Simulation summary

GeC7 [P-43m], +1% biaxial strain in the (001) plane, other dimensions held; HSEsol; calculated minimum direct band gap 3.242 eV
VSi2 [I4/mmm]; PBEsol; minimum optical phonon frequency ω_min at the Γ point (imaginary modes negative) 307.0 cm^-1
cubic perovskite RbZnF3 [Pm-3m]; vdW-DF (remark: without LO-TO splitting); maximum zone-center phonon frequency (no LO-TO splitting) 346 cm^-1
CoNiGeSi [P21]; PBE; a-axis lattice constant 4.565 Å; b lattice parameter 4.589 Å; c-axis length 4.585 Å; ρ_calc 7.552 g/cm^3; ⟨dNN⟩ 2.357 Å; conventional unit-cell parameter β 90.89 °
ZrMo3N4 [P-3m1]; AM05; density of states within about 0.4 eV of the Fermi energy 0.403 states/eV per atom
Mg2ZnO3 [I4/mmm], +1.6% biaxial strain in the (001) plane, other dimensions held; PBE0@PBE; calculated band gap Eg 4.9 eV
SnSi7 [Amm2], +2% biaxial strain in the (001) plane; r2SCAN; minimum optical phonon frequency ω_min at the Γ point (imaginary modes negative) 73.44 cm^-1
Ta2O5 [Cmmm], -3.6% biaxial strain in the (001) plane; HSE06@PBE; calculated minimum direct band gap 4.432 eV [lab value: unstrained Ta2O5 (Amm2): band gap 4.0 eV (powder, diffuse reflectance)]
chalcopyrite CuInS2 [I-42d]; PBEsol; atomic volume 21 Å³/atom [lab value: volume 21.20 Å³/atom (diffraction)]
GeSn2C2 [R3m]; vdW-DF; density of states within about 0.2 eV of the Fermi energy 0.295 states/eV per atom
PbGeSi4N8 [R3m]; GFN1-xTB (tight binding); directionally averaged hole effective mass (harmonic mean) 2.939 m0; Hill shear modulus 143.9 GPa; VRH Young's modulus 345.4 GPa; elastic modulus C11 397.0 GPa; elastic modulus C12 92.13 GPa
C [R-3m], started as R-3m (form 2); optB88-vdW; atomic volume 9 Å³/atom [lab value: C (Fd-3m): volume 5.67 Å³/atom (323 K, diffraction)]
PbBr2, two-dimensional (2D) nanosheet; LDA; enthalpy of formation -1.1 eV/atom
ScSbSeTe2, two-dimensional (2D) nanosheet, +1% uniaxial strain along a shortest lattice vector, other dimensions held; PBE (remark: doubtful); EA 5.0 eV
PbGe [F-43m]; AM05; density of states within about 0.2 eV of the Fermi energy 0.191 states/eV per atom; mean magnitude of the group velocity on the Fermi surface 7.921 10⁵ m/s
NbW3CN3 [Cm], +1.5% biaxial strain in the (001) plane; MACE-MPA-0 (machine-learned potential); atomic volume 10 Å³/atom